Zn2CdMgS4(010) surface (Cm), 9.8 Å slab | HSE | computed bandgap energy 3.56 eV
CoReP(010) surface (Pnma), 7.5 Å slab | GGA-PBEsol | electron work function 5.16 eV
CdMgNa4Cl8 (P2/m) | GGA-PBEsol | directional harmonic mean hole mass ⟨1/m_h*⟩⁻¹ 1.528 m₀ | Hill shear modulus 12.48 GPa | E_Hill 32.66 GPa | maximum phonon frequency at Γ (simulation cell) 334.5 cm^-1 | mixing enthalpy with respect to Pbam Na2CdCl4 and Pbam Na2MgCl4 1.195 meV/atom | ν (Hill average) 0.309
Pt6FeMn (Fm-3m) | PET-OMat-S (machine-learned potential) (remark: not the ground state) | ν (Hill average) 0.334 | polycrystalline P-wave velocity 4.159 km s⁻¹ | transverse elastic wave velocity in the polycrystal 2.079 km s⁻¹ | θ_D from the mean sound velocity 281.4 K
rock-salt NaBr | revPBE | V/N 29.5 Å^3/atom [experiment: volume 26.65 Å³/atom (305 K, diffraction)]
HfSSe (P2/m), nanosheet, 3-layer | optB88-vdW | electron effective mass 0.34 m₀
RuCePO (P4/nmm), N-for-O substitution, N doping level: 25% | GGA-PBEsol (remark: doubtful) | total spin moment m_s of the cell 1.317 μB
SnSiGe2 (Pm) | HSEsol | computed bandgap energy 0.26 eV
NiCoFe (I4mm) | PET-OMat-S (machine-learned potential) | compression modulus 171 GPa [experiment: NiCoFe (alloy, Fm-3m): bulk modulus 177 GPa (from single-crystal sound velocities)]
Fe2PtPd (Pmmm) | GGA-PBEsol | V/N 13.3 Å^3/atom
ScVAl2 (Pmmm), (110) surface, 6.9 Å film | GGA-PBEsol | average DOS within approximately ±0.2 eV of the Fermi level 1.300 states/eV per atom
CdCaF4 (Pmmn) | GGA-PBEsol | computed bandgap energy 4.04 eV